DFT results

According to DFT-PBEsol, the (10-10) surface of 2H-SiC [P63mc] (13.3 Å film, hydrogen-capped) has a surface formation energy with respect to the bulk and H₂ molecules of 0.017 J/m^2.
At the DFT (LDA) level, Pd substituting for Au in delta-AuSn [P63/mmc] (12.5% Pd) shows an a-axis length of 4.257 Å, a c-axis length of 5.523 Å, a mean dopant–neighbour distance over the 8 closest atoms of 2.750 Å and a ΔV/V (per-atom volumes) of -1.782 %.
According to DFT-PBE, In replacing Cu (InCu) in copper chromium selenide (CuCr₂Se₄) [I4₁/amd] (1 in 4) has an a-axis length of 7.461 Å, a c-axis length of 10.54 Å, a mean dopant–neighbour distance over the 4 closest atoms of 2.593 Å and a ΔV/V (per-atom volumes) of 4.119 %.
According to PET-OMat-S (machine-learned potential), neutral interstitial W (Wᵢ) in ordered WS₁.₂₅Se₀.₇₅ [P3m1] (36-atom cell, from the pure elements) (remark: doubtful: it includes the strain energy of another functional's geometry) has an E_form of 3.33 eV.
According to DFT-PBE, Si replacing P (SiP) in paraelectric CsH₂PO₄ (1 in 4) has an a-axis length of 5.043 Å, a lattice parameter b of 6.462 Å, a c-axis length of 8.171 Å, a mean dopant–neighbour distance over the 4 closest atoms of 1.641 Å and a ΔV/V (per-atom volumes) of 4.967 %.
At the PET-OMat-S (machine-learned potential) level, tausonite (SrTiO₃) shows a shear modulus (VRH average) of 107.5 GPa, an E_Hill of 266.0 GPa, an elastic stiffness coefficient c11 of 311.6 GPa, an elastic stiffness coefficient c12 of 97.56 GPa, an elastic stiffness coefficient c44 of 107.8 GPa and a ν_VRH of 0.237. Measurements on it find a shear modulus of 116.8 GPa, a Young's modulus of 285 GPa, a C11 of 319 GPa (cubic perovskite, 298 K), a C12 of 102 GPa (cubic, single crystal, 298 K), a C44 of 123 GPa (cubic, single crystal) and a Poisson's ratio of 0.24.
According to r²SCAN+D3(BJ)-ATM, a nanosheet of 3R-WS₂ (1 layer) has a conduction band minimum below the vacuum level of 3.97 eV.
According to DFT-PBEsol, manganese germanide (Mn₃Ge) [Pm3̄m] has a cell volume per atom of 11.6 Å3/atom.
According to MACE-MPA-0 (machine-learned potential), orthorhombic perovskite ScAlO₃(001) surface (5.0 Å film) has a surface energy per unit area of 1.52 J/m^2.
According to DFT-PBE, a (112̄0) slab of lithium niobium bismuth oxide (Li₂NbBiO₆) [R3̄] (7.9 Å film) has an ionisation energy of 7.02 eV.
At the DFT-PBEsol level, the (100) surface of Ni2B [I4/mcm] (7.4 Å film) shows an electron work function of 4.50 eV.
At the DFT-PBE level, neutral Al on the Cu site (AlCu) in intermetallic CoCuAl₄ [P4/mmm] (24-atom cell) shows a D(E) averaged from about 0.4 eV below to about 0.4 eV above EF of 0.443 states/eV per atom.